r²SCAN predicts that HfTa$_2$W$_8$ (C2/m, no. 12) (uniaxially strained by +0.75% along [001]) has a lattice constant a of 16.39 Å, a lattice constant b of 3.189 Å, a lattice constant c of 7.264 Å, a density of 18.26 g/cm³, a mean distance to the nearest neighbour of 2.747 Å and a shortest distance from Ta to its first shell of neighbours of 2.732 Å.
r2SCAN+D3(BJ) gives MgSc$_2$S$_4$ (R$\bar{3}$m, no. 166) a lattice constant a of 3.988 Å, a lattice constant c of 35.85 Å, a density of 2.446 g/cm³, a mean distance to the nearest neighbour of 2.421 Å, a shortest distance from S to its first shell of neighbours of 2.341 Å and a longest distance from S to its first shell of neighbours of 2.468 Å.
r2SCAN+D3(BJ) gives Y2GeCl2 (R-3m) a lattice constant a of 4.057 Å, a lattice constant c of 27.60 Å, a density of 4.069 g/cm³ and a mean distance to the nearest neighbour of 2.818 Å.
r²SCAN predicts that Ti$_2$Cr (I4/mmm, no. 139) (biaxially strained by -1.5% in the (001) plane) has a lattice constant a of 3.026 Å, a lattice constant c of 9.757 Å, a density of 5.493 g/cm³, a mean distance to the nearest neighbour of 2.569 Å, a shortest distance from Cr to its first shell of neighbours of 2.569 Å and a longest distance from Cr to its first shell of neighbours of 2.569 Å.
HSE06+D3 predicts that WSSe (P3m1, no. 156) has a lattice constant a of 3.204 Å, a lattice constant c of 19.34 Å, a density of 8.541 g/cm³, a mean distance to the nearest neighbour of 2.447 Å, a shortest distance from S to its first shell of neighbours of 2.397 Å and a longest distance from S to its first shell of neighbours of 2.404 Å.
HSE06 gives NaFeAlH$_6$ (P312, no. 149) (biaxially strained by -1.5% in the (0001) plane) a lattice constant a of 4.221 Å, a lattice constant c of 5.123 Å, a density of 2.350 g/cm³, a mean distance to the nearest neighbour of 1.673 Å, a shortest distance from Fe to its first shell of neighbours of 1.585 Å and a longest distance from Fe to its first shell of neighbours of 1.585 Å.
PBEsol predicts that Nb$_2$CrFe$_3$ (P6$_3$/mmc, no. 194) (uniaxially strained by +2.4% along [0001]) has a lattice constant a of 4.763 Å, a lattice constant c of 7.804 Å, a density of 8.778 g/cm³, a mean distance to the nearest neighbour of 2.490 Å, a shortest distance from Cr to its first shell of neighbours of 2.408 Å and a longest distance from Cr to its first shell of neighbours of 2.408 Å.
r²SCAN predicts that PtTi$_4$Al$_5$ (P4/m, no. 83) (uniaxially strained by -1.2% along [001]) has a lattice constant a of 7.243 Å, a lattice constant c of 2.996 Å, a density of 5.509 g/cm³, a mean distance to the nearest neighbour of 2.679 Å, a shortest distance from Pt to its first shell of neighbours of 2.582 Å and a longest distance from Pt to its first shell of neighbours of 2.582 Å.
r2SCAN+D3(BJ) predicts that C$_8$H$_8$BrNO$_2$ (P2$_1$, no. 4) (under 2 GPa) has a lattice constant a of 3.621 Å, a lattice constant b of 8.966 Å, a lattice constant c of 11.44 Å, a density of 2.087 g/cm³, a mean distance to the nearest neighbour of 1.183 Å and a shortest distance from N to its first shell of neighbours of 1.007 Å. Experiment gives C8H8BrNO2 (P21) a = 3.985, b = 9.108, c = 12.141 Å (single crystal, 296 K, single-crystal X-ray diffraction, on the paper's own axes).
r²SCAN predicts that dhcp Al (biaxially strained by +2.25% in the (0001) plane) has a lattice constant a of 2.881 Å, a lattice constant c of 9.117 Å, a density of 2.734 g/cm³, a mean distance to the nearest neighbour of 2.822 Å, a shortest distance from Al to its first shell of neighbours of 2.822 Å and a longest distance from Al to its first shell of neighbours of 2.881 Å. Measurements on unstrained Al (fcc, Fm-3m) find a density of 2.7 g/cm³.
r2SCAN+rVV10 predicts that GeSb$_4$Se$_7$ (P$\bar{3}$m1, no. 164) (uniaxially strained by +0.5% along [1$\bar{1}$00]) has a lattice constant a of 4.033 Å, a lattice constant c of 22.49 Å, a density of 5.849 g/cm³, a mean distance to the nearest neighbour of 2.812 Å, a shortest distance from Se to its first shell of neighbours of 2.788 Å and a longest distance from Se to its first shell of neighbours of 2.999 Å.
r²SCAN predicts that EuGe2-type BaSi$_2$ (uniaxially strained by -1.6% along [11$\bar{2}$0]) has a lattice constant a of 4.053 Å, a lattice constant c of 5.396 Å, a density of 4.232 g/cm³, a mean distance to the nearest neighbour of 2.717 Å, a shortest distance from Si to its first shell of neighbours of 2.421 Å and a longest distance from Si to its first shell of neighbours of 2.439 Å. As measured, BaSi2 (high-pressure form, EuGe2 type, P-3m1) has a density of 4.26 g/cm³. As measured, unstrained BaSi2 (P-3m1) has a = 4.047, c = 5.33 Å (diffraction).